{"formula": "FePtCo6", "sg": "Cmcm", "xc": "PET-OMat-S (machine-learned potential)", "remark": "without LO-TO splitting", "ω_max(Γ) [1/cm]": 260}
{"formula": "BaCoWSnO6", "sg": "F-43m", "xc": "SevenNet-l3i5 (machine-learned potential)", "remark": "without LO-TO splitting", "ω_max(Γ) [1/cm]": 777}
{"formula": "AlSb", "case": "2D sheet", "xc": "LDA", "remark": "without LO-TO splitting", "ω_max(Γ) [1/cm]": 324}
{"formula": "LiFeP", "sg": "P4/nmm", "case": "-1.5% uniaxial strain along [001]", "xc": "r2SCAN", "remark": "without LO-TO splitting", "ω_max(Γ) [1/cm]": 423}
{"formula": "hexagonal GaTe", "sg": "P63/mmc", "xc": "PBE+D3(BJ)", "remark": "without LO-TO splitting", "ω_max(Γ) [1/cm]": 287, "measured": "GaTe (P63/mmc): highest zone-centre phonon = 287.1 cm⁻¹ (film, micro-Raman)"}
{"formula": "HfTi3Si3Ge", "sg": "Pm", "xc": "PET-OMAD-S (machine-learned potential)", "remark": "without LO-TO splitting", "ω_max(Γ) [1/cm]": 438}
{"formula": "delta-WN", "case": "+2.4% uniaxial strain along [1-100]", "xc": "PBE", "remark": "without LO-TO splitting", "ω_max(Γ) [1/cm]": 457}
{"formula": "Cd2SnCuO4", "sg": "Pmm2", "xc": "MACE-MPA-0 (machine-learned potential)", "remark": "without LO-TO splitting", "ω_max(Γ) [1/cm]": 449}
{"formula": "Al7N2P3As2", "sg": "Cm", "xc": "SevenNet-0 (machine-learned potential)", "remark": "without LO-TO splitting", "ω_max(Γ) [1/cm]": 529}
{"formula": "Na4H3F", "sg": "P4/mmm", "xc": "PBEsol", "remark": "without LO-TO splitting", "ω_max(Γ) [1/cm]": 895}
{"formula": "NbS2", "sg": "P-3m1", "case": "+1% biaxial strain in the (0001) plane", "xc": "PBE+D3(BJ)", "remark": "without LO-TO splitting", "ω_max(Γ) [1/cm]": 398, "measured": "unstrained NbS2 (3-layer polytype, R3m): highest zone-centre phonon = 450 cm⁻¹ (Raman spectroscopy)"}
{"formula": "α-WO3", "sg": "P4/nmm", "case": "+1% uniaxial strain along [110]", "xc": "PBE", "remark": "without LO-TO splitting", "ω_max(Γ) [1/cm]": 1002}
{"formula": "GaSb3As4", "sg": "R3m", "xc": "PET-OMat-S (machine-learned potential)", "remark": "without LO-TO splitting", "ω_max(Γ) [1/cm]": 266}
{"formula": "TaMoS2Se2", "sg": "P-6m2", "xc": "PBE+D3(BJ)", "remark": "without LO-TO splitting", "ω_max(Γ) [1/cm]": 390}
{"formula": "ScInN2", "sg": "P-4m2", "xc": "PBE", "remark": "without LO-TO splitting", "ω_max(Γ) [1/cm]": 572}
{"formula": "B3 AlAs", "case": "-3% biaxial strain in the (001) plane", "xc": "PBE", "remark": "without LO-TO splitting", "ω_max(Γ) [1/cm]": 362, "measured": "unstrained AlAs (zinc blende, F-43m): highest zone-centre phonon = 363 cm⁻¹ (Raman)"}
{"formula": "rocksalt CaSe", "xc": "SevenNet-l3i5 (machine-learned potential)", "remark": "without LO-TO splitting", "ω_max(Γ) [1/cm]": 158, "measured": "highest zone-centre phonon = 168 cm⁻¹ (single crystal, infrared reflection)"}
{"formula": "NaBrF", "sg": "I4/mmm", "xc": "PBEsol", "remark": "without LO-TO splitting", "ω_max(Γ) [1/cm]": 344}
{"formula": "LaPd2As2", "sg": "I4/mmm", "xc": "PET-OMAD-S (machine-learned potential)", "remark": "without LO-TO splitting", "ω_max(Γ) [1/cm]": 238}
{"formula": "GeO2", "sg": "I41/amd", "xc": "PBE", "remark": "without LO-TO splitting", "ω_max(Γ) [1/cm]": 761, "measured": "GeO2 (rutile-type, P42/mnm): highest zone-centre phonon = 873 cm⁻¹ (300 K, micro-Raman spectroscopy)"}
{"formula": "cubic CaZrO3", "sg": "Pm-3m", "xc": "rigid-ion Morse (force field)", "remark": "without LO-TO splitting", "ω_max(Γ) [1/cm]": 926}
{"formula": "TiLi3", "sg": "Pm-3m", "xc": "MACE-MPA-0 (machine-learned potential)", "remark": "without LO-TO splitting", "ω_max(Γ) [1/cm]": 338}
{"formula": "InAl2P2As", "sg": "P3m1", "case": "+3.38% shear strain between [1-100] and [11-20]", "xc": "PBE", "remark": "without LO-TO splitting", "ω_max(Γ) [1/cm]": 410}
{"formula": "hcp Zr", "case": "+3.38% shear strain between [0001] and [1-100]", "xc": "CHGNet 0.3.0 (machine-learned potential)", "remark": "without LO-TO splitting", "ω_max(Γ) [1/cm]": 121}